{"formula": "Cu2WS2Se2", "case": "sheet, biaxially strained in plane by -1.6%", "xc": "GLLB-SC", "hole mass (harmonic mean over directions) [m_e]": 0.495}
{"formula": "Na3F2Cl", "sg": "C2/c, no. 15", "xc": "DFT (PBEsol)", "remark": "doubtful", "hole mass (harmonic mean over directions) [m_e]": 2.595}
{"formula": "Ba2ScNbO6", "sg": "P4/mmm, no. 123", "case": "-1% isotropic strain within the (001) plane", "xc": "optB88-vdW", "remark": "doubtful", "hole mass (harmonic mean over directions) [m_e]": 1.660}
{"formula": "SnSi7C8", "sg": "Pm, no. 6", "case": "-1.5% isotropic strain within the (001) plane", "xc": "GFN1-xTB (tight binding)", "hole mass (harmonic mean over directions) [m_e]": 1.160, "energy relative to the unstrained cell [meV/atom]": 7.849, "mean in-plane stress, positive in tension [GPa]": -7.463}
{"formula": "AgInClBr", "sg": "Amm2", "xc": "DFT (LDA)", "remark": "doubtful", "hole mass (harmonic mean over directions) [m_e]": 0.746}
{"formula": "Sr2BiNbO6", "sg": "Pmm2, no. 25", "xc": "DFT (r2SCAN)", "remark": "doubtful", "hole mass (harmonic mean over directions) [m_e]": 1.123}
{"formula": "Al5C3N", "sg": "P6_3/mmc, no. 194", "xc": "DFT (PBEsol)", "hole mass (harmonic mean over directions) [m_e]": 0.698}
{"formula": "lithium niobite (LiNbO2)", "case": "under 3 GPa", "xc": "PBE+SOC", "hole mass (harmonic mean over directions) [m_e]": 0.667}
{"formula": "15R-carborundum", "sg": "R3m, no. 160", "case": "under biaxial strain of +1% in the (0001) plane, other dimensions fixed", "xc": "BLYP+D3(BJ)", "hole mass (harmonic mean over directions) [m_e]": 0.634, "measured": "unstrained SiC (4H, P63mc): hole mass 1 m_e (300 K)"}
{"formula": "AlB3N4", "sg": "Imm2, no. 44", "case": "under 4.5 GPa", "xc": "DFT (r2SCAN)", "remark": "doubtful", "hole mass (harmonic mean over directions) [m_e]": 1.089}
{"formula": "BaSrZr2O6", "sg": "Pmm2, no. 25", "xc": "DFT (PBEsol)", "remark": "doubtful", "hole mass (harmonic mean over directions) [m_e]": 1.410}
{"formula": "ferroelectric LiNbO3", "sg": "R3c", "case": "+3% biaxial strain in the (11-20) plane", "xc": "GLLB-SC", "remark": "doubtful", "hole mass (harmonic mean over directions) [m_e]": 2.708}
{"formula": "zircon-type scandium(III) phosphate", "case": "-0.75% strain applied along the [110] axis", "xc": "DFT (r2SCAN)", "remark": "doubtful", "hole mass (harmonic mean over directions) [m_e]": 2.409}
{"formula": "YGe2SbTe5", "sg": "P3m1, no. 156", "case": "under 1 GPa", "xc": "GLLB-SC", "hole mass (harmonic mean over directions) [m_e]": 0.134}
{"formula": "silicon(IV) oxide", "sg": "P6_222, no. 180", "xc": "DFT (PBEsol)", "remark": "doubtful", "hole mass (harmonic mean over directions) [m_e]": 2.961}
{"formula": "B3N2P", "sg": "Amm2", "xc": "PBE+D3(BJ)+SOC", "remark": "doubtful", "hole mass (harmonic mean over directions) [m_e]": 0.491}
{"formula": "cuprite red copper oxide", "case": "+2.4% isotropic strain within the (110) plane", "xc": "PBEsol+D3(BJ)", "hole mass (harmonic mean over directions) [m_e]": 0.301, "energy relative to the unstrained cell [meV/atom]": 0.424, "mean in-plane stress, positive in tension [GPa]": 0.297, "measured": "unstrained Cu2O (cuprite, Pn-3m): hole mass 0.58 m_e"}
{"formula": "Zr2PbSiO8", "sg": "I-4", "xc": "DFT (r2SCAN)", "remark": "doubtful", "hole mass (harmonic mean over directions) [m_e]": 2.788}
{"formula": "alpha-BaSnP2O8", "xc": "DFT (LDA)", "remark": "doubtful", "hole mass (harmonic mean over directions) [m_e]": 2.381}
{"formula": "CsNaF2", "sg": "R-3m, no. 166", "xc": "DFT (PBEsol)", "remark": "doubtful", "hole mass (harmonic mean over directions) [m_e]": 2.071}
{"formula": "Ba4P2FCl", "sg": "C2/m, no. 12", "xc": "PBE+D4", "remark": "doubtful", "hole mass (harmonic mean over directions) [m_e]": 1.446}
{"formula": "WMo3O12", "sg": "Pm", "case": "+0.5% biaxial strain in the (001) plane", "xc": "rVV10", "hole mass (harmonic mean over directions) [m_e]": 1.865, "energy relative to the unstrained cell [meV/atom]": 0.498, "mean in-plane stress, positive in tension [GPa]": 1.162}
{"formula": "lutetium orthoaluminate", "sg": "R32, no. 155", "case": "with the lattice vectors of ScAlO3", "xc": "DFT (r2SCAN)", "hole mass (harmonic mean over directions) [m_e]": 1.775}
{"formula": "ScGa4Al3N8", "sg": "Pm, no. 6", "case": "-3% strain applied along the [100] axis", "xc": "DFT (PBEsol)", "hole mass (harmonic mean over directions) [m_e]": 0.683, "energy relative to the unstrained cell [meV/atom]": 8.232, "uniaxial stress, positive in tension [GPa]": -7.532}